Q: What does PBE give for In2CTe [R-3m] (at 1.5 GPa)?
A: The volume change is -2.013 %.

Q: What does PBEsol give for CuPt-ordered In2PAs [R3m] (+3% biaxial strain in the (10-10) plane)?
A: The ΔE vs. the undeformed cell is 15.87 meV atom⁻¹ and the mean in-plane stress (negative in compression) is 3.106 GPa.

Q: What does CHGNet 0.3.0 (machine-learned potential) give for face-centered cubic Ir?
A: The polycrystalline longitudinal elastic wave velocity vl is 4.545 km/s, the S-wave velocity of the polycrystalline material is 1.866 km/s and the elastic-constant Debye temperature TD is 257.5 K.
When Ir (Fm-3m) is measured, the longitudinal speed of sound is 5285 m/s (polycrystal, 293 K), the transverse speed of sound is 3.145 km/s (298 K, quasi-isotropic) and the Debye temperature is 420 K (calorimetric, fit of specific heat).

Task: estimate the PBE result for TaNbMoSi6 [P2].
Answer: average DOS within approximately ±0.2 eV of the Fermi level 0.317 states/eV per atom

Task: estimate the optB86b-vdW result for CuZr [Cmcm] (+3% biaxial strain in the (100) plane).
Answer: average DOS within approximately ±0.2 eV of the Fermi level 1.050 states/eV per atom and mean carrier speed at the Fermi energy 2.296 10⁵ m/s

Task: estimate the Stillinger-Weber (force field) result for CdHgSSe [P3m1] (uniaxial strain ε = -1.5% along [11-20]) (remark: without LO-TO splitting).
Answer: highest phonon wavenumber at q = 0 (without LO–TO splitting) 360 1/cm

Task: estimate the PBEsol result for Re6SiGeC2 [P4/mmm].
Answer: computed electronic band gap 0.0 eV

Q: What does PBE give for D019 Fe3Ga [P63/mmc]?
A: The formation energy is -0.1 eV/atom.